Computed values

| Crystal | Symmetry | Case | Functional | Remark | Result | lab value |
|---|---|---|---|---|---|---|
| Au1 Cs5 O2 Te1 | #123 | +0.75% uniaxial strain along [001] | HSE06 hybrid DFT | - | power reflection coefficient at 589 nm 10.60 %; RI at 589 nm 1.966; extinction coefficient k at 589 nm 0.000; RI at 193 nm 1.472; extinction coefficient k at 193 nm 0.562 | - |
| intermetallic TaIrCu₄ | #216 | - | AM05 | - | DOS within ~0.2 eV of EF 0.254 states/eV per atom | - |
| hafnium titanium oxide (HfTi₃O₈) | #89 | on the lattice of HfZr3O8 | DD-PBE0+SOC | - | lowest photon energy hν with α ≥ 10 μm⁻¹ 3.383 eV; power reflection coefficient at 589 nm 19.47 %; RI at 589 nm 2.580; extinction coefficient k at 589 nm 0.000; RI at 193 nm 2.377; extinction coefficient k at 193 nm 1.567 | - |
| L21 MnCu₂Sb | - | - | DFT (PBEsol) | - | lowest zone-center optical phonon frequency (negative if imaginary) 114.7 cm-1 | - |
| ZrS3 | Cmcm | at 4.5 GPa | HSE06+D3 | - | lattice constant a 4.990 Å; length of lattice vector b 17.44 Å; c-axis lattice parameter 3.569 Å; ρ 4.007 g/cm³; average nearest-neighbor distance ⟨dNN⟩ 2.313 Å; minimum distance from Zr to its nearest neighbors 2.572 Å | ZrS3 (monoclinic, P21/m) at ambient pressure: density = 3.66 g/cm³ (298 K) |
| gadolinium palladium silicide (GdPd₂Si₂) | #139 | -4.5% uniaxial strain along [001], other dimensions held | r2SCAN meta-GGA | - | calculated band gap 0.00 eV | - |
| CdI2-type silicon(IV) sulfide | - | - | DFT-LDA | - | calculated direct band gap 1.851 eV | - |
| NaLi2CrF6 | R-3 | - | WC | - | volume 11.2 A^3/atom | - |
| C₃₈H₂₂ | #14 | - | r2SCAN+D3(BJ) | - | calculated band gap 1.38 eV | - |
| Br1 Ni1 O3 Sr2 | #129 | on the lattice of Sr2NiO3Cl | DFT (PBEsol) | - | DOS within ~0.4 eV of EF 0.349 states/eV per atom; spin polarisation near the Fermi level 19.45 %; modulus of rigidity (Hill average) 49.23 GPa; Young's modulus E in the Hill approximation 125.4 GPa; elastic stiffness c11 178.6 GPa; elastic stiffness c12 86.12 GPa | - |
| barium zinc oxide | #152 | - | HSE06 hybrid DFT | - | volume 16.9 A^3/atom | volume = 16.84 Å³/atom (diffraction) |
| aluminum gallium nitride (Al₅Ga₃N₈) | #21 | +1.5% uniaxial strain along [100], other dimensions held | r2SCAN meta-GGA | - | calculated direct band gap 2.898 eV | - |
| γ-molybdenum monocarbide | #187 | -2% uniaxial strain along [1-100] | MACE-MPA-0 (machine-learned potential) | - | volume 10.2 A^3/atom | - |
| C1 F1 N1 | #44 | - | rVV10 | - | reciprocal of the direction-averaged inverse hole effective mass 3.662 m0 | - |
| aluminum(II) oxide | #44 | - | r2SCAN meta-GGA | - | volume 14.5 A^3/atom | - |
| ScSn2N3 | P-3m1 | - | AM05 | - | DOS within ~0.2 eV of EF 0.160 states/eV per atom | - |
| titanium cobalt sulfide (Ti₆CoS₂) | #189 | +1.8% shear strain between [0001] and [1-100] | DFT (PBEsol) | - | calculated band gap 0.00 eV | - |
| indium(III) fluoride | #167 | - | DFT (PBEsol) | - | ε(0) 6.2 | - |
| calcium lead telluride (CaPbTe₂) | #123 | - | DFT (PBEsol) | - | bulk modulus B0 43 GPa | - |
| Fe1 S2 Sc4 Se1 | #10 | - | r2SCAN meta-GGA | - | bulk modulus B0 87 GPa | - |
| intermetallic RuPt₆Ag₃ | #156 | - | AM05 | doubtful: it includes the strain energy of another functional's geometry | formation enthalpy 0.05 eV atom⁻¹ | - |
| intermetallic Nb₁₂InAl₃ | #47 | +0.75% uniaxial strain along [010] | r2SCAN meta-GGA | - | largest Nb–ligand distance in the first coordination shell 3.258 Å; average strain perpendicular to the loading direction -0.219 % | - |
| C5 Pb3 Si4 | #156 | - | HSE06 hybrid DFT | - | DOS within ~0.4 eV of EF 0.207 states/eV per atom | - |
| HfPd2Cu | I4/mmm | - | PET-MAD-S 1.6 (machine-learned potential) | - | lowest zone-center optical phonon frequency (negative if imaginary) 129.5 cm-1 | - |
| CdZnSnO4 | P2/m | - | r2SCAN meta-GGA | - | formation enthalpy -1.61 eV atom⁻¹ | - |
| gold copper tin telluride (Au₂CuSnTe₄) | #121 | - | HSE06 hybrid DFT | - | DOS within ~0.2 eV of EF 0.413 states/eV per atom; modulus of rigidity (Hill average) 15.52 GPa; Young's modulus E in the Hill approximation 42.41 GPa; elastic stiffness c11 64.18 GPa; elastic stiffness c12 45.03 GPa; elastic stiffness c13 47.81 GPa | - |
| LaCe2Sn3Bi6 | C2/m | - | HSE06 hybrid DFT | - | DOS within ~0.4 eV of EF 0.717 states/eV per atom | - |
| barium scandium silver selenide (BaScAgSe₃) | #11 | +0.8% biaxial strain in the (001) plane | r2SCAN meta-GGA | - | reciprocal of the direction-averaged inverse hole effective mass 0.547 m0; energy relative to the unstrained structure 0.706 meV per atom; average in-plane stress (tensile positive) 0.603 GPa | - |
| vanadium molybdenum carbide (V₃MoC₄) | #74 | - | HISS | doubtful: it includes the strain energy of another functional's geometry | total-energy difference E − E(ordered P4/mmm) -5.232 meV per atom | - |
| intermetallic Co₂PtFe₄ | #107 | - | EAM (force field) | doubtful: it relaxed to a cell whose proportions differ from the given one's by over 8% | volume 11.6 A^3/atom | - |
| carbon diselenide | #60 | at 4 GPa | SCAN | doubtful: it includes the strain energy of another functional's geometry | H − H(P42/mnm) -21.03 meV per atom | - |
| C₁₀H₁₄MgN₄O₈ | #2 | +0.75% biaxial strain in the (001) plane | CAM-B3LYP | - | calculated direct band gap 8.087 eV | - |